First-principles data

Calculations on Fe<sub>6</sub>SnGe [P4/mmm] (on the lattice of Fe6AlGe) with DFT-LDA yield an average DOS within approximately ±0.2 eV of the Fermi level of 1.373 states/eV per atom, a spin polarization near E<sub>F</sub> of -39.81 % and a largest single-site spin moment (m<sub>max</sub>) of 1.806 Bohr magnetons.
Calculations on KNaGe<sub>2</sub>H<sub>6</sub> [Pm] with r²SCAN+D3(BJ)-ATM yield a directionally averaged hole effective mass (harmonic mean) of 1.118 mₑ and a highest zone-center phonon frequency of the computed cell of 1823 1/cm.
Calculations on Sc<sub>2</sub>PSe [P4/mmm] with HSEsol yield an average DOS within approximately ±0.2 eV of the Fermi level of 0.292 states/eV per atom and a mean Fermi speed of 8.018 10⁵ m/s.
Calculations on Nb<sub>3</sub>VAu<sub>4</sub> [I4/mmm] with DFT (PBEsol) yield a bulk elastic modulus of 192 GPa.
Calculations on W<sub>2</sub>GaP [P4mm] (on the lattice of W2SiP) with HSE06 hybrid DFT yield a lowest zone-center optical phonon frequency (negative if imaginary) of 143.6 1/cm.
With DFT (PBEsol), we obtain for CdZn<sub>4</sub>S<sub>3</sub>Te<sub>2</sub> [R3m] (at 1 GPa) (remark: without LO-TO splitting) an ω<sub>max</sub>(Γ) of 336 1/cm.
Calculations on AlIn3O4Cl4 [Fmm2] with r²SCAN+D3(BJ) yield an E<sub>form</sub> of -1.91 eV/atom.
With DFT (PBEsol), we obtain for Y<sub>2</sub>AlInO<sub>6</sub> [Cm] (-1% biaxial strain in the (100) plane) a lowest zone-center optical phonon frequency (negative if imaginary) of 87.98 1/cm.
With SG4, we obtain for SbNbO<sub>4</sub> [Cmc2<sub>1</sub>] a volume per atom of 13.7 Å³/atom. Experimentally, SbNbO4 (Pna21) has a volume of 13.47 Å³/atom (diffraction).
With DFT (PBEsol), we obtain for Cs<sub>2</sub>SeN<sub>2</sub> [R-3m] a directionally averaged hole effective mass (harmonic mean) of 1.434 mₑ, a polycrystalline shear modulus in the Voigt-Reuss-Hill approximation of 9.03 GPa, a Young's modulus (Voigt–Reuss–Hill average) of 22.60 GPa, a c<sub>11</sub> of 26.29 GPa and a c<sub>12</sub> of 10.55 GPa.
With DFT (PBEsol), we obtain for In3GaN3Sb [R3m] an average DOS within approximately ±0.2 eV of the Fermi level of 0.131 states/eV per atom, a polycrystalline shear modulus in the Voigt-Reuss-Hill approximation of 32.89 GPa, a Young's modulus (Voigt–Reuss–Hill average) of 88.52 GPa, a c<sub>11</sub> of 154.4 GPa, a c<sub>12</sub> of 71.84 GPa and a c<sub>13</sub> of 62.44 GPa.
Calculations on BaCu<sub>4</sub>P<sub>2</sub> [Cmmm] with r2SCAN meta-GGA yield a lattice constant a of 3.963 Å, a b of 15.24 Å, a c-axis lattice parameter of 4.009 Å, a crystal density of 6.221 g/cm^3 and a mean nearest-neighbor separation of 2.436 Å.
Calculations on Sc<sub>2</sub>In<sub>3</sub>N<sub>5</sub> [Imm2] with r2SCAN meta-GGA yield an electron effective mass of 0.27 mₑ.
Calculations on beta-Si<sub>3</sub>N<sub>4</sub> [P6<sub>3</sub>/m] (at 9 GPa) with DFT (PBEsol) (remark: without LO-TO splitting) yield an ω<sub>max</sub>(Γ) of 1082 1/cm. When Si3N4 (beta, P63/m) at ambient pressure is measured, the highest zone-centre phonon is 1045 cm⁻¹ (ceramic, 300 K, micro-Raman).
With DFT-LDA, we obtain for MgMn3SeTe3 [C2] an E<sub>form</sub> of -0.04 eV/atom.
With r2SCAN meta-GGA, we obtain for Sn<sub>3</sub>Se<sub>3</sub>S<sub>2</sub>Te [P1] (remark: doubtful: it includes the strain energy of another functional's geometry) an E<sub>form</sub> of -0.39 eV/atom.
With r²SCAN+D3(BJ), we obtain for ZrS<sub>2</sub> [P6<sub>3</sub>mc] (on the lattice of SnS2) a computed minimum vertical band gap of 1.903 eV.
Calculations on Ti<sub>5</sub>Ir [Cmmm] with HISS (remark: without LO-TO splitting) yield an ω<sub>max</sub>(Γ) of 280 1/cm.
With r2SCAN meta-GGA, we obtain for Ba2LiAuAs2 [P-6m2] (-2% biaxial strain in the (10-10) plane) a c-axis lattice parameter of 8.828 Å, a crystal density of 6.536 g/cm^3, a mean nearest-neighbor separation of 2.886 Å, a shortest bond length from As to its first coordination sphere of 2.613 Å, a maximum first-shell As–neighbour separation r<sub>max</sub> of 2.691 Å and an ε<sub>⊥</sub> (normal to the (10-10) plane) of 1.156 %.
With BLYP, we obtain for BaTa<sub>2</sub>O<sub>6</sub> [P-31m] (remark: without LO-TO splitting) an ω<sub>max</sub>(Γ) of 729 1/cm.
With DFT (PBEsol), we obtain for K<sub>2</sub>TlPO<sub>4</sub> [Imm2] a computed minimum vertical band gap of 3.732 eV.
Calculations on orthorhombic WB (-1.2% uniaxial strain along [010]) with HISS yield an average DOS within approximately ±0.2 eV of the Fermi level of 0.292 states/eV per atom, a mean Fermi speed of 8.211 10⁵ m/s, a strain energy E<sub>s</sub> of 2.339 meV per atom and a σ (uniaxial, tension positive) of -6.175 GPa.
Calculations on Cd<sub>5</sub>S<sub>3</sub>Se<sub>2</sub> [I-4m2] with SevenNet-l3i5 (machine-learned potential) yield a volume per atom of 27.6 Å³/atom.
Calculations on Ga<sub>5</sub>P<sub>4</sub>Sb [R3m] (at 3 GPa) with HISS+SOC yield a computed minimum vertical band gap of 0.762 eV.
Calculations on BaSrCd<sub>4</sub>N<sub>4</sub> [C2/m] with DFT-LDA (remark: doubtful: it includes the strain energy of another functional's geometry) yield a SrCd<sub>2</sub>N<sub>2</sub>–BaCd<sub>2</sub>N<sub>2</sub> mixing energy (P-3m1 endmembers as reference) of 10.17 meV per atom.
With r2SCAN meta-GGA, we obtain for LaPd<sub>4</sub>Au [Cmmm] a volume per atom of 18.9 Å³/atom.
With DD-RSH-CAM+SOC, we obtain for Cs<sub>3</sub>RbAs<sub>4</sub>H<sub>4</sub> [P1] a computed minimum vertical band gap of 2.148 eV.
Calculations on Sc<sub>2</sub>In<sub>2</sub>Ga<sub>3</sub>N<sub>7</sub> [R3m] with revPBE0 yield a computed minimum vertical band gap of 2.921 eV.
Calculations on Mg<sub>2</sub>Cd<sub>3</sub>S<sub>3</sub>Se<sub>2</sub> [R3m] with DFT-LDA yield an E<sub>form</sub> of -0.94 eV/atom.
Calculations on CdSn<sub>4</sub>S<sub>5</sub> [R-3m] with MACE-MPA-0 (machine-learned potential) yield a c<sub>44</sub> of 26.82 GPa, a ν<sub>H</sub> of 0.364, a longitudinal sound velocity v<sub>l</sub> (polycrystalline) of 4.093 km s⁻¹, a transverse elastic wave velocity in the polycrystal of 1.893 km s⁻¹ and an elastic Debye temperature θ<sub>D</sub> of 219.4 K.
With r2SCAN meta-GGA, we obtain for V4W [R-3m] an average DOS within approximately ±0.2 eV of the Fermi level of 1.373 states/eV per atom.
Calculations on Zn5S2SeTe2 [C2/m] with r2SCAN meta-GGA yield a computed band gap of 0.00 eV.